Simulation summary

GdTaS₄ (C2/c, No. 15)
functional: r2SCAN
average volume per atom: 22.0 Å3/atom

RhPt7 (Fm-3m)
functional: GAM
average volume per atom: 15.6 Å3/atom

NaCuMnSe₂ (Cm, No. 8)
functional: PBEsol
average volume per atom: 19.9 Å3/atom

Pb3Si3C8 (R3m)
functional: PBEsol
average volume per atom: 12.9 Å3/atom

MgPb₃Se₂Te₂ (R3m, No. 160), -1% (101̄0) biaxial strain
functional: r2SCAN
average volume per atom: 29.6 Å3/atom

C₅H₅N₃O (P1̄, No. 2)
functional: HSE06+D3(BJ)
average volume per atom: 9.6 Å3/atom
measured: volume 9.55 Å³/atom (10 K, diffraction)

rocksalt chromium monocarbide, -2% (001) biaxial strain
functional: MACE-MPA-0 (machine-learned potential)
average volume per atom: 7.9 Å3/atom

TiSiP (P4/nmm, No. 129), uniaxial strain ε = +1.5% along [110]
functional: PET-MAD-S 1.6 (machine-learned potential)
average volume per atom: 14.8 Å3/atom

In3AlP3Sb (Pm)
functional: r2SCAN
average volume per atom: 26.5 Å3/atom

PbZrO3 (Amm2), +1.5% uniaxial strain along [001]
functional: r2SCAN
average volume per atom: 14.8 Å3/atom
measured: unstrained PbZrO3 (Amm2): volume 14.36 Å³/atom (diffraction)

ScCuO₃ (Pbcm, No. 57)
functional: MACE-MPA-0 (machine-learned potential)
average volume per atom: 11.1 Å3/atom

TaRhCoZn (F4̄3m, No. 216)
functional: rMS-RPBEl
average volume per atom: 13.9 Å3/atom

Ag2HgBr2I2 (P1)
functional: r2SCAN+SOC
average volume per atom: 35.0 Å3/atom

ScHfZr₆ (P6̄m2, No. 187)
functional: PET-OMat-S (machine-learned potential)
average volume per atom: 23.3 Å3/atom

C₂₄H₁₂Cl₄N₄O₂S₈ (P1̄, No. 2), external pressure of 6 GPa
functional: rVV10
average volume per atom: 10.6 Å3/atom
measured: C24H12Cl4N4O2S8 (P-1) at ambient pressure: volume 13.26 Å³/atom (293 K, diffraction)

Hf4C2GeZn (P-6m2)
functional: mBEEF
average volume per atom: 15.8 Å3/atom

Cr₅B₃ (I4/mcm, No. 140), -0.75% (001) biaxial strain
functional: HSE06
average volume per atom: 8.7 Å3/atom
measured: unstrained Cr5B3 (I4/mcm): volume 9.91 Å³/atom (diffraction)

Nb₄GaC₂ (R3̄m, No. 166), uniaxial strain ε = -1% along [112̄0]
functional: r2SCAN
average volume per atom: 14.3 Å3/atom

Co (cobalt metal) (Pm3̄n, No. 223)
functional: r2SCAN
average volume per atom: 10.9 Å3/atom
measured: Co (Fm-3m): volume 11.13 Å³/atom (291 K, diffraction)

In₂AlSb₃ (Fmmm, No. 69)
functional: r2SCAN
average volume per atom: 26.7 Å3/atom

C₁₄H₁₆N₂Se₆ (P1̄, No. 2), external pressure of 4 GPa
functional: r2SCAN+D3(BJ)
average volume per atom: 10.0 Å3/atom

LiGeBiS₃ (P3m1, No. 156)
functional: GAM
average volume per atom: 23.5 Å3/atom

Ta₃Au₅ (P4/mmm, No. 123)
functional: PBEsol
average volume per atom: 17.1 Å3/atom

Nb₂Cu (P6₃/mmc, No. 194), external pressure of 20 GPa
functional: MACE-MPA-0 (machine-learned potential)
average volume per atom: 14.8 Å3/atom

Pb₂HfSnO₆ (Fm3̄m, No. 225)
functional: SevenNet-l3i5 (machine-learned potential)
average volume per atom: 14.2 Å3/atom

Ti2W5 (Fmmm), -2.25% biaxial strain in the (001) plane
functional: PET-OMat-S (machine-learned potential)
average volume per atom: 15.8 Å3/atom

Ba₂LaRuO₆ (R3̄, No. 148), uniaxial strain ε = +1.6% along [11̄00]
functional: PBEsol
average volume per atom: 15.5 Å3/atom
measured: unstrained Ba2LaRuO6 (P-1): volume 15.59 Å³/atom (diffraction)

ZrPtSi (Pnma, No. 62)
functional: r2SCAN+SOC
average volume per atom: 16.3 Å3/atom
measured: volume 16.17 Å³/atom (295 K, diffraction)

Hf₃Ge₂ (P4/mbm, No. 127)
functional: HSE06
average volume per atom: 18.8 Å3/atom

Ag2SiTe3 (Imm2), -1.5% uniaxial strain along [100]
functional: PBEsol
average volume per atom: 29.4 Å3/atom

Ga2CrTeO8 (Cmmm), +2.4% biaxial strain in the (001) plane
functional: SevenNet-0 (machine-learned potential)
average volume per atom: 11.1 Å3/atom

RhBiSe (P213), at 3 GPa
functional: PBEsol
average volume per atom: 20.2 Å3/atom